## GaAl2As3 (space group C2221)
PET-OMat-S (machine-learned potential) results
formation energy: -0.43 eV per atom

## monoclinic MgScAlHfN4 (space group P2/m)
rVV10 results
remark: doubtful: it includes the strain energy of another functional's geometry
formation energy: -1.48 eV per atom

## Y2TeSeH2 (space group P-6m2)
PET-OMat-S (machine-learned potential) results
remark: without LO-TO splitting
highest-frequency Γ mode without LO–TO splitting: 1026 cm^-1

## PtN2O2 (space group R-3m)
MACE-MPA-0+D3(BJ) (machine-learned potential) results
lowest Γ-point phonon frequency excluding acoustic modes (imaginary reported as negative): 44.72 cm^-1

## rhombohedral WTeO6 (space group R-3)
HSE06 results
calculated energy gap: 3.38 eV

## tetragonal Sr2TiGaN (space group P4/mmm)
PBEsol results
Drude plasma energy ħω_p along the c axis: 3.598 eV
ρ0λ averaged over transport directions: 27.41 10⁻¹⁶ Ω m²
basal-plane resistivity scaling figure of merit (ρ0λ): 41.40 10⁻¹⁶ Ω m²
ρλ along the c-axis: 16.36 10⁻¹⁶ Ω m²
VRH Poisson's ratio: 0.220
aggregate compressional wave velocity VP: 4.949 km/s

## hexagonal TaNi5 (space group P-62m), -3% uniaxial deformation along [0001]
EAM (force field) results
lowest Γ-point phonon frequency excluding acoustic modes (imaginary reported as negative): 143.1 cm^-1

## trigonal Sr3Ag2Cu2P4 (space group P-3m1)
PET-OMat-S (machine-learned potential) results
bulk modulus B0: 60 GPa

## tetragonal aluminum niobate (AlNbO4) (space group I41md)
HSE06 results
volume per atom: 10.2 Å³ per atom

## monoclinic ScIn2YN4 (space group C2/m)
r2SCAN results
volumetric mass density: 6.770 g/cm³
nearest-neighbor distance averaged over all atoms: 2.306 Å
lattice constant a: 10.78 Å
b: 3.341 Å
lattice parameter c: 5.805 Å
β (conventional cell): 100.2 deg

## rhombohedral RbK4AgSb2 (space group R-3m)
r2SCAN results
volume per atom: 38.0 Å³ per atom

## monoclinic Li2CdSiSe3Te (space group Cm)
SevenNet-l3i5 (machine-learned potential) results
Debye characteristic temperature from elastic data: 191.2 K

## NbNiGe (space group P-62m)
LAK results
mean density of states in a window of roughly ±0.2 eV centred on EF: 0.751 states/eV per atom
relative total energy (P4/nmm phase taken as zero): 29.01 meV per atom

## trigonal Ba2CaSrTaNbO9 (space group P3m1)
MACE-MPA-0 (machine-learned potential) results
formation energy: -3.01 eV per atom

## rhombohedral CsBiS2 (space group R3m)
PBEsol+D3(BJ) results
calculated energy gap: 1.25 eV
experiment: CsBiS2 (γ): band gap 1.1 eV

## tetragonal Pd2CuAgSn8 (space group I4/mmm)
rev-vdW-DF2 results
volume per atom: 24.8 Å³ per atom

## InAlBAs3 (space group Pmn21)
optPBE-vdW results
orientationally averaged effective hole mass (harmonic average): 0.082 m₀

## trigonal lutetium fluoride (LuF3) (space group P-3m1)
PBEsol results
εs: 11.2
experiment: LuF3 (Pnma): static permittivity 16.11 (along c, 295 K, polarized infrared reflectance)

## cubic Ni2CuAl (space group Fm-3m)
MACE-MPA-0 (machine-learned potential) results
lowest Γ-point phonon frequency excluding acoustic modes (imaginary reported as negative): 173.2 cm^-1

## tetragonal LaPtGe2Al (space group I4mm), lattice fixed to that of LaPtGe2Si
r2SCAN results
lowest Γ-point phonon frequency excluding acoustic modes (imaginary reported as negative): 80.70 cm^-1

## monoclinic Sr2Sc2O5 (space group C2/m), under 10 GPa
r2SCAN results
maximum distance from Sr to its first-shell neighbors: 2.612 Å
volumetric strain: -11.18 %

## PdNi2Ge4 (space group R-3m), +1.5% biaxial strain in the (0001) plane
AM05 results
calculated energy gap: 0.00 eV

## tetragonal BaCaSb (space group P4/nmm)
PBEsol results
remark: doubtful
ρph(300 K) in the ab plane: 425.7 micro-ohm cm
phonon-limited electrical resistivity ρc at 300 K: 126.1 micro-ohm cm
EPC constant λ: 3.618
electronic mean free path at T = 300 K: 1.354 nm

## orthorhombic Mg2Cu3Zn3 (space group Amm2)
HSE06 results
remark: doubtful: it includes the strain energy of another functional's geometry
formation energy: -0.06 eV per atom